First-principles data

tetragonal NbNiAl2 [I-4m2, No. 119] (-1.5% biaxial strain parallel to (001)) was studied in PBEsol, where its average volume per atom equals 14.2 Å3/atom.

BaSiO3 [Amm2] (+2% biaxial strain in the (001) plane, other dimensions held) was studied in PBE0@PBE, where its calculated Eg^dir equals 5.715 eV.

monoclinic MnFeGe2 [P2_1, No. 4] (ε_[100] = +1.6%, uniaxial) was studied in PBE, where its net magnetization equals 0.79 μB per atom.

orthorhombic SrPbTi2O6 [Pmm2, No. 25] was studied in PBE+U, where its calculated Eg^dir equals 2.293 eV.

cubic FeMo [Pm-3m, No. 221] was studied in r²SCAN, where its θD from elastic constants equals 393.8 K.

Within PBEsol, cubic Al2Ru [Fm-3m, No. 225] is found to have a mean density of states in a window of roughly ±0.2 eV centred on EF of 0.412 states/eV per atom and an average Fermi velocity of 7.606 10⁵ m/s.

Within PBEsol, hexagonal HfMoN2 [P-6m2, No. 187] (ε_[1-100] = -0.8%, uniaxial) is found to have a mean ε_trans of 0.319 %.

Within PBEsol, orthorhombic In2NP [Pmc2_1, No. 26] (ε_[100] = -2%, uniaxial) is found to have a lowest zone-center optical phonon frequency (negative if imaginary) of 58.55 cm⁻¹.

Within CHGNet 0.3.0 (machine-learned potential), a 2D form of ordered MoS0.5Se1.5 (remark: without LO-TO splitting) is found to have a highest phonon wavenumber at q = 0 (without LO–TO splitting) of 361 cm⁻¹.

Within GW (G0W0 from PBEsol), Cs2AlGaS4 [C2] (+2.4% biaxial strain in the (001) plane) is found to have a calculated Eg^dir of 4.889 eV.

Within PBE, tetragonal TmCoP2 [P4/nmm, No. 129] (remark: 4f levels left out) is found to have a calculated E_CBM − E_VBM over the mesh k-points only (may exceed the true Eg, taken as 0 if below 0.1 eV) of 0.00 eV.

A 2D form of MgSn2O3 was studied in PBE, where its E_vac − E_VBM equals 4.91 eV.

Within HSE06, rhombohedral BiSbSe2Te [R3m, No. 160] is found to have a calculated energy band gap of 0.69 eV. In the lab, BiSbSe2Te (phase not stated) shows a band gap of 0.3 eV (single crystal, approximate, bulk gap of topological insulator).

Within r²SCAN, a 2D form of NbSSe (remark: doubtful) is found to have a WF of 5.97 eV.

monoclinic AgSbCl4 [C2/m, No. 12] (+2% biaxial strain parallel to (100)) was studied in PBE+D3(BJ), where its strain energy per atom equals 2.235 meV atom⁻¹ and its ⟨σ∥⟩ (tension positive) equals 0.735 GPa.

Within SevenNet-l3i5 (machine-learned potential), monoclinic InGa2Al3P6 [Cm, No. 8] (ε_[001] = -0.8%, uniaxial) is found to have an average volume per atom of 21.6 Å3/atom.

Within PET-OMAD-S (machine-learned potential), a 2D form of WMoS2Se2 (remark: without LO-TO splitting) is found to have a highest phonon wavenumber at q = 0 (without LO–TO splitting) of 429 cm⁻¹.

Within revTPSS, rhombohedral potassium lutetium sulfide [R-3m, No. 166] is found to have an average volume per atom of 22.7 Å3/atom. In experiments on KLuS2 (R-3m), the volume is 24.61 Å³/atom (301 K, diffraction).

tetragonal GeSiCSn [P-4m2, No. 115] was studied in PBE, where its mean density of states in a window of roughly ±0.2 eV centred on EF equals 0.214 states/eV per atom.

Within PBEsol, trigonal ordered InP0.5As0.5 [P3m1, No. 156] is found to have a lowest zone-center optical phonon frequency (negative if imaginary) of 36.59 cm⁻¹.

tetragonal potassium tetrafluoroindate [I-4m2, No. 119] was studied in PBEsol (remark: without LO-TO splitting), where its highest phonon wavenumber at q = 0 (without LO–TO splitting) equals 510 cm⁻¹.

cubic Ba2BiTaO6 [Fm-3m] was studied in PBE, where its formation energy from the elements equals -2.49 eV/atom.

orthorhombic Al3PAs2 [Imm2, No. 44] was studied in PBE (remark: doubtful), where its conduction-band effective mass equals 0.33 m_e.

cubic RuCoNi2 [F-43m, No. 216] was studied in LDA, where its net magnetization equals 0.82 μB per atom.